Benchmark for CF4 (C2/c)

### Volume
| source | value | notes |
|---|---|---|
| PET-MAD-S 1.6+D3(BJ) (machine-learned potential) | 11.85 Å³/atom | calculated |
| PET-OMAD-S+D3(BJ) (machine-learned potential) | 14.76 Å³/atom | calculated |
| DFT-LDA | 10.2 Å³/atom | calculated |
| vdW-DF-C09 | 11.48 Å³/atom | calculated |
| vdW-DF-cx | 12.7 Å³/atom | calculated |
| vdW-DF2 | 12.39 Å³/atom | calculated |
| r2SCAN+D4 | 12.59 Å³/atom | calculated |
| HSE06+D3 | 13.41 Å³/atom | calculated |
| HSE06+D3(BJ) | 14.67 Å³/atom | calculated |
| PET-OMat-S+D3(BJ) (machine-learned potential) | 13.81 Å³/atom | calculated |
| rVV10 | 12.56 Å³/atom | calculated |
| r2SCAN+rVV10+SOC | 11.88 Å³/atom | calculated |
| r2SCAN+rVV10 | 11.84 Å³/atom | calculated |
| expt. | 13.32 Å³/atom | diffraction |
| expt. | 13.28 Å³/atom | diffraction |